Compound, Space group, Case, expt., Method, Remark, Result
orthorhombic ordered AlAs0.75Sb0.25, #38, -, -, HSE06, -, computed widest gap near the Fermi level 1.580 eV; computed gap between filled and empty levels 1.580 eV
Bi3AsSe3, P21/m, "Te substituting for Se (site 1 of 3), 1 in 12", -, MS1, "doubtful: the cells may differ in a second way, such as a distortion that only some of them made, so their differences needn't come from the stated change", computed widest gap near the Fermi level 0.506 eV; computed gap between filled and empty levels 0.506 eV
trigonal ordered In0.5Ga0.5F3, #163, -, -, PBEsol, -, computed widest gap near the Fermi level 4.408 eV; computed gap between filled and empty levels 4.408 eV
rhombohedral KAg2AlF6, #148, "Al-site Pb, 1 in 4", -, TM, -, computed widest gap near the Fermi level 2.419 eV; computed gap between filled and empty levels 0.000 eV
tetragonal hafnium germanate, #141, "neutral O vacancy, 36-atom cell", -, DD-RSH-CAM, -, computed widest gap near the Fermi level 5.263 eV; computed gap between filled and empty levels 5.263 eV
trigonal In3Ga5Se5S3, #156, -, -, HSE06+D3(BJ), -, computed widest gap near the Fermi level 1.639 eV; computed gap between filled and empty levels 1.639 eV
Cd2SnO4, Pbam, "Ag substituting for Cd, 1 in 8", -, DD-RSH-CAM, -, computed widest gap near the Fermi level 3.161 eV; computed gap between filled and empty levels 3.161 eV; net spin moment of the cell 1 μB; largest spin moment on one atom 0.543 μB
tetragonal CuIn4AlSe8, #111, "Se-site S (next to 1 Cu and 2 In), 1 in 16", -, evGW@r2SCAN, -, computed widest gap near the Fermi level 0.913 eV; computed gap between filled and empty levels 0.913 eV
monoclinic Ga2AlP3, #6, "neutral Al vacancy (site 2 of 2), 24-atom cell", -, LDA, -, computed widest gap near the Fermi level 1.114 eV; computed gap between filled and empty levels 0.000 eV
tetragonal Sr2FeO3F, #107, "neutral O vacancy (next to 1 Fe), 28-atom cell", -, HSE06, -, computed widest gap near the Fermi level 1.398 eV; computed gap between filled and empty levels 1.398 eV; net spin moment of the cell 0.000 μB; largest spin moment on one atom 3.992 μB
rhombohedral CaMgSc4O8, #160, "Ca-site Bi, 1 in 4", -, HSE06+SOC, "doubtful: the run may have ended in a false, metastable or unconverged electronic or spin state", computed widest gap near the Fermi level 3.797 eV
chalcopyrite zinc germanium diarsenide, -, "Ge-site Nb, 1 in 10", undoped ZnGeAs2 (I-42d): band gap = 1.15 eV, HSE06, -, computed widest gap near the Fermi level 1.158 eV; computed gap between filled and empty levels 1.158 eV; net spin moment of the cell 1 μB; largest spin moment on one atom 0.688 μB
ZrTeS4, -, "neutral Zr-on-Te antisite defect in a sheet, 36-atom cell", -, PBEsol, -, computed widest gap near the Fermi level 1.361 eV; computed gap between filled and empty levels 1.361 eV
monoclinic B4PAs2Sb, #8, "neutral P-on-Sb antisite defect, 48-atom cell", -, PBEsol+D3(BJ), -, computed widest gap near the Fermi level 0.799 eV; computed gap between filled and empty levels 0.799 eV
berndtite (stannic sulfide), #164, "Sn-site Cd, 1 in 9", "undoped SnS2 (CdI2 type, P-3m1): band gap = 2.22 eV (single crystal, 300 K, indirect, allowed transitions, optical absorption)", HSE06, -, computed widest gap near the Fermi level 1.762 eV; computed gap between filled and empty levels 0.000 eV
hexagonal Ca3AsP2, #189, -, -, r2SCAN+rVV10, -, computed widest gap near the Fermi level 0.507 eV; computed gap between filled and empty levels 0.507 eV
trigonal In3GaSe2S2, #156, "neutral In vacancy (site 5 of 6), 48-atom cell", -, MS0, doubtful, computed widest gap near the Fermi level 0.638 eV
Ga5P2AsSb2, C2, -, -, PBEsol+D3(BJ), -, computed widest gap near the Fermi level 0.206 eV; computed gap between filled and empty levels 0.206 eV
trigonal Mg3Cd3S2Se4, #156, "neutral Se-on-S antisite defect (next to 4 Mg), 36-atom cell", -, r2SCAN, -, computed widest gap near the Fermi level 1.651 eV; computed gap between filled and empty levels 1.651 eV
germanium-III, -, -, -, AK13, -, computed widest gap near the Fermi level 0.882 eV; computed gap between filled and empty levels 0.882 eV
B20 ruthenium monosilicide, -, "Ru-site Ir, 25% Ir", undoped RuSi (P213): band gap = 0.26 eV (electrical transport), MN12-SX, -, computed widest gap near the Fermi level 0.209 eV; computed gap between filled and empty levels 0.000 eV
beta-calcium tetraborate, -, "Ca-site Mg, 1 in 4", -, HSE06, -, computed widest gap near the Fermi level 7.148 eV; computed gap between filled and empty levels 7.148 eV
rhombohedral sodium metathioborate, #167, "S-site As (2-fold site), 1 in 24", -, r2SCAN0, doubtful, computed widest gap near the Fermi level 2.317 eV
zircon-type lanthanum orthovanadate, -, -, "LaVO4 (monoclinic monazite, P21/c): band gap = 3.5 eV (powder)", r2SCAN, -, computed widest gap near the Fermi level 3.414 eV; computed gap between filled and empty levels 3.414 eV